## Y2InN3 [P-3m1]
PET-OMat-S (machine-learned potential) results
formation energy per atom: -1.1 eV per atom

## VTaN2 [Pmm2, no. 25]
DFT-PBEsol results
remark: doubtful
electronic DOS in a window of about ±0.2 eV centered on the Fermi energy: 0.096 states/eV per atom

## Cs2AuScCl6 [P-3m1]
DFT-PBEsol results
formation energy per atom: -1.7 eV per atom

## Al5P4As [I-4]
DFT (r2SCAN) results
cell volume per atom: 21 Å3/atom

## C2Si [P3m1]
PET-OMat-S (machine-learned potential) results
cell volume per atom: 9 Å3/atom

## GaIn2As3 [Imm2, no. 44]
DFT-PBE results
cell volume per atom: 28 Å3/atom

## Sn8AuPd [C222, no. 21]
DFT-PBE results
lowest zone-centre optic mode frequency (negative when imaginary): 35.49 cm-1

## Co5La [Cccm, no. 66], -3.6% [010] uniaxial strain, lateral dimensions fixed
DFT (LDA) results
maximum spin magnetic moment on a single atom: 1.016 μB
axial stress under uniaxial loading (tensile positive): -7.180 GPa
expt.: unstrained Co5La (P6/mmm): ordered moment 1.6 μB (for Co, 293 K, time-of-flight neutron powder diffraction)

## HgZnH3F [Amm2, no. 38]
DFT (r2SCAN) results
conduction-band effective mass: 0.36 m_0

## ZrSSe, two-dimensional structure
DFT (LDA) results
valence band maximum below the vacuum level: 6.0 eV

## Mg2GeO4 [P-3m1, no. 164], -1% biaxial strain parallel to (0001)
HSE06@PBE results
calculated E_g (direct): 5.157 eV
expt.: Mg2GeO4 (spinel, Fd-3m): optical gap 5.1 eV (film, spectroscopic ellipsometry)

## SnFeCu2S4 [I-42m, no. 121]
PET-OMat-S (machine-learned potential) results
cell volume per atom: 20 Å3/atom
expt.: volume 19.91 Å³/atom (diffraction)

## high cristobalite (SiO2), -1% biaxial strain parallel to (110)
PW91 results
strain-induced change in total energy: 2.593 meV/atom
mean in-plane stress (negative in compression): -2.366 GPa

## cubic Cs3Sb
DFT-PBE results
directionally averaged hole effective mass (harmonic mean): 0.652 m_0

## ZnSnSi2O6 [C2/c, no. 15], +2.25% biaxial strain parallel to (100)
DFT (r2SCAN) results
cell volume per atom: 14 Å3/atom

## ordered Pd2Ge0.5Si0.5 [P-6m2, no. 187]
vdW-DF-C09 results
electronic DOS in a window of about ±0.2 eV centered on the Fermi energy: 0.462 states/eV per atom